Calculated properties

At the HSEsol level, tetragonal Hf₅Os₄Co [P4/mmm] (-3% (001) biaxial strain) shows a total magnetic moment per atom of 0.13 μ_B/atom.

At the r2SCAN+rVV10 level, tetragonal Ta₄VFe₅ [P4/mmm] (remark: doubtful) shows a total magnetic moment per atom of 0.47 μ_B/atom.

According to r2SCAN, D88 Mn₅Ge₃ (-1.2% (0001) biaxial strain) has a total magnetic moment per atom of 1.80 μ_B/atom. Measurements on unstrained Mn5Ge3 (Mn5Si3 type, P63/mcm) find a saturation moment per atom of 1.56 μB.

At the HSE06 level, tetragonal Cs₂RbVOF₅ [I4mm] shows a total magnetic moment per atom of 0.10 μ_B/atom.

At the HSE06 level, tetragonal Fe₂Pt₅Zn [I4/mmm] (antiferromagnetic order between adjacent (100) planes) shows a total magnetic moment per atom of 0.00 μ_B/atom.

According to EV93, Sr3Ru2O7 [I4/mmm] has a total magnetic moment per atom of 0.34 μ_B/atom.

At the PBEsol level, hexagonal Hf₂CoAl₃ [P6₃/mmc] shows a total magnetic moment per atom of 0.18 μ_B/atom.

According to r2SCAN+rVV10, monoclinic iron dibromide [C2/m] (remark: not the ground state) has a total magnetic moment per atom of 0.00 μ_B/atom. In the lab, FeBr2 (P-3m1) shows a saturation moment per atom of 1.416 μB (in a saturating field, 4.2 K, magnetization above the metamagnetic transition at 3.15 T).

According to HISS, monoclinic HfMnAu₆ [C2/m] (+2.4% uniaxial deformation along [010]) has a total magnetic moment per atom of 0.59 μ_B/atom.

According to LDA, Cs2FeBrF6 [I4/mmm] has a total magnetic moment per atom of 0.50 μ_B/atom.

At the HSE06 level, K2H4FeS2O10 [P-1] shows a total magnetic moment per atom of 0.21 μ_B/atom.

According to r2SCAN, hexagonal plutonium(III) chloride [P6₃/m] has a total magnetic moment per atom of 1.25 μ_B/atom.